Compound; Symmetry; Case; measured; Functional; Remark; Calculated direct band gap [eV]
cubic SrTiO₃; Pm-3m, No. 221; -; smallest direct gap 3.75 eV (cubic perovskite, Γ-Γ); PBE+U; -; 2.420
Li2CuGaAs2; R3m; at 10 GPa; -; LAK; doubtful: the gap is so narrow that the bands may be crossed or inverted; 0.019
ZrSiC₂; P3m1, No. 156; -; -; r²SCAN; -; 1.221
Zn2SeTe; R3m; -; ZnSe0.5Te0.5 (alloy, F-43m): band gap 2.3 eV; HSEsol; -; 1.308
KNbCl₆; F-43m, No. 216; +0.8% biaxial strain parallel to (001); -; HSE; -; 3.040
GaAlBN₃; P3m1, No. 156; -; -; HSE06@PBE; -; 4.576
MgZnO₂; P3m1, No. 156; +3% biaxial strain parallel to (0001); MgZnO2 (alloy, P63mc): band gap 4.5 eV (film); PBE0@PBE; -; 4.105
GaTiTaO₆; P4₂nm, No. 102; under an applied pressure of 7.5 GPa; -; r²SCAN0; -; 4.592
TlScF₄; P4/mmm, No. 123; +1% uniaxial strain parallel to [001]; -; GGA-PBEsol; -; 4.419
LaYAl₂O₆; I-42m, No. 121; -2.4% uniaxial strain parallel to [100]; -; HSE06@PBE; -; 5.288
beta-NaS; P63/mmc; +1% uniaxial strain along [0001]; -; GGA-PBE; -; 1.211
BaSr₂Zr₃O₉; P4/mmm, No. 123; using the BaSr₂Ti₃O₉ cell parameters; -; AM05; -; 3.289
Ga2BP3; Imm2; +3% biaxial strain in the (001) plane, other dimensions held; -; PBEsol+D3(BJ); -; 1.128
cubic CsO₄Cl; -; +2.4% biaxial strain parallel to (111); -; GGA-PBE; -; 5.269
InI; Cmcm; -; -; HSE; -; 1.446
CsBrF; I4/mmm, No. 139; -; -; r²SCAN; -; 3.095